Computed values

With PBEsol, we obtain for the (11-20) surface of Al3N2As (space group P3m1) (8.2 Å film) an ionization potential of 4.18 eV. Calculations on the ordered PbS0.5Se0.5 (110) surface (space group P4mm) (15.3 Å thick) with HSE06@PBE yield an electron affinity of 3.58 eV. With r2SCAN, we obtain for alpha-Fe a density of states within about 0.2 eV of the Fermi level of 0.685 states/eV per atom, a mean Fermi velocity of 4.538 10⁵ m/s, a spin polarisation near the Fermi level of -57.51 % and a largest spin moment on one atom of 2.695 μB. When it is measured, the ordered moment is 2.2 μB (for Fe, neutron scattering). With PBE+D3(BJ), we obtain for Pb2SnBr2I4 (space group P3m1) a lattice constant a of 4.484 Å and a lattice constant c of 20.21 Å. With PET-MAD-S 1.6 (machine-learned potential), we obtain for IrSe2 (space group C2/m) an energy of formation of -0.39 eV per atom. With rSCAN, we obtain for substitutional cadmium on the calcium site in CaGe2 (space group P-3m1) (1 out of 9) (remark: doubtful: it includes the strain energy of another functional's geometry) a substitution energy of 1.74 eV. Calculations on CrFe4 (space group C2/m) with MEAM (force field) yield a volume of 11.8 Å³ per atom. With MACE-MPA-0 (machine-learned potential), we obtain for the (001) surface of orthorhombic NiGe (space group Pnma) (11.5 Å film) a surface energy of 1.24 J/m². With PBEsol, we obtain for the Li9Bi2Sb (001) surface (space group Immm) (21.0 Å thick) a surface energy of 0.60 J/m². Calculations on a neutral aluminum-site vacancy (site 2 of 2) in GaAl2BAs4 (space group Cm) (supercell of 32 atoms) with r2SCAN yield a mean outward shift of the defect site's first shell of neighbours of -0.174 Å and a largest shift of a host atom of 0.381 Å. With r2SCAN, we obtain for wurtzite LiBr a computed widest gap near the Fermi level of 5.720 eV and a computed gap between filled and empty levels of 5.720 eV. Measurements on LiBr (Fm-3m) find a band gap of 7.9 eV. Calculations on substitutional silver on the copper site in Al2Cu (space group P-3m1) (1 out of 9) with LDA (remark: doubtful) yield a density of states within about 0.4 eV of the Fermi level of 0.258 states/eV per atom. Calculations on LaIrP (space group I4_1md) with r2SCAN yield a density of states within about 0.2 eV of the Fermi level of 0.546 states/eV per atom. Calculations on the (100) surface of VW3Ge2Si6 (space group C2/m) (3.9 Å film) with PET-OMAD-S (machine-learned potential) yield a surface energy of 2.06 J/m². Calculations on a neutral nitrogen-site vacancy (next to 3 Al and 1 Sc) in ordered Sc0.5Al0.5N (space group Pmn2_1) (supercell of 32 atoms) with PBE yield a net spin moment of the cell of 0.942 μB and a largest spin moment on one atom of 0.099 μB. With LDA, we obtain for substitutional chlorine on the tellurium site (site 3 of 3) in tsumoite (BiTe) (1 out of 18) (remark: doubtful: it includes the strain energy of another functional's geometry) a substitution energy of -0.42 eV.